Computed values

Task: estimate the PBEsol+D3(BJ) result for a two-dimensional (2D) nanosheet of monoclinic ordered InSe₀.₇₅S₀.₂₅ [Pm, monoclinic] (1L).
Answer: conduction-band effective mass 0.19 m0

Measurements on CdTe (P63mc) find a band gap of 1.47 eV (film, UV-Vis absorption).
Task: estimate the HSE06@PBE result for the (101̄0) surface of hexagonal CdTe (16.2 Å thick layer).
Answer: theoretical energy band gap 1.7 eV

Task: estimate the HSE06@PBE result for monoclinic ordered Pb₂Mo₀.₅W₀.₅O₅ [Cm, monoclinic].
Answer: theoretical energy band gap 4.2 eV

Task: estimate the PBE+D3(BJ) result for Hg_Ga in trigonal ordered CuIn₀.₅Ga₀.₅O₂ [P3̄m1, trigonal] (1/4 substitution).
Answer: net spin magnetization integrated over the cell 1.008 μ_B and largest atomic spin magnetic moment 0.095 μ_B

Task: estimate the DFT-PBEsol result for the (100) surface of orthorhombic Fe₂Co [Fmmm, orthorhombic] (4.2 Å thick layer).
Answer: workfunction 4.0 eV

In experiments on AuSn4 (Aea2), the volume is 24.84 Å³/atom (diffraction).
Task: estimate the DFT-PBE result for η-AuSn₄ [Ccce, orthorhombic].
Answer: mean atomic volume 26 Å³ per atom

Task: estimate the DFT (LDA) result for cubic Na₅Ag₃Se₄ [P4̄3m, cubic].
Answer: harmonic mean of the directional hole effective masses 0.203 m0, polycrystalline shear modulus in the Voigt-Reuss-Hill approximation 18.73 GPa, VRH Young's modulus 49.31 GPa, highest Γ-point phonon frequency of the simulation cell 237.2 1/cm, excess enthalpy over a mechanical mixture of Fm3̄m Na₂Se and Fm3̄m Ag₂Se -8.403 meV atom⁻¹ and VRH Poisson's ratio 0.317

Q: What does DFT-PBEsol give for the (001) surface of tetragonal MnAu₂ [I4/mmm, tetragonal] (4.3 Å thick layer)?
A: The workfunction is 4.9 eV.

Task: estimate the DFT (LDA) result for the (110) surface of cubic Sr [Im3̄m, cubic] (16.5 Å thick layer) (remark: doubtful: it includes the strain energy of another functional's geometry).
Answer: surface energy σ 0.4 J/m²

Task: estimate the TPSS result for Al3Ge [P63/mmc].
Answer: mean atomic volume 17 Å³ per atom

Q: What does PBE+D3(BJ) give for trigonal Hf₃S₃TeSe₂ [P31m, trigonal]?
A: The mean atomic volume is 24 Å³ per atom.

In experiments on Fe (δ, Im-3m), the mean surface energy is 1.91 J/m² (at melting point, in argon, zero creep).
Task: estimate the WC result for the (111) surface of Fe [Fm-3m] (3.9 Å film) (remark: doubtful: it includes the strain energy of another functional's geometry).
Answer: surface energy σ 2.9 J/m²